VIr₃ (Pm3̄m, cubic) (under 2 GPa pressure) was studied in HISS+SOC, where its cell volume per atom equals 13 A^3/atom. In experiments on VIr3 (Pm-3m) at ambient pressure, the volume is 13.85 Å³/atom (diffraction).
Within GGA-PBEsol, CrRuFe₂ (P4/mmm, tetragonal) (+2.4% uniaxial deformation along [110]) (remark: doubtful) is found to have a cell volume per atom of 12 A^3/atom.
Within r²SCAN, Zr₄Ta₄SiGe₃ (Pm, monoclinic) is found to have a cell volume per atom of 18 A^3/atom.
Ti₂Cr₂C₃N (R3̄m, rhombohedral) was studied in r²SCAN, where its cell volume per atom equals 9 A^3/atom.
Sr₃Pb₃N₂Bi₂ (P3̄m1, trigonal) was studied in GGA-PBEsol, where its cell volume per atom equals 27 A^3/atom.
Mg2Si (Fm-3m) was studied in r²SCAN, where its cell volume per atom equals 21 A^3/atom. In the lab, it shows a volume of 21.22 Å³/atom (diffraction).
SrYLuF8 (C2/c) was studied in r²SCAN, where its cell volume per atom equals 13 A^3/atom.
Within r2SCAN+D3(BJ), MgAu₂F₁₂ (P4̄m2, tetragonal) is found to have a cell volume per atom of 15 A^3/atom.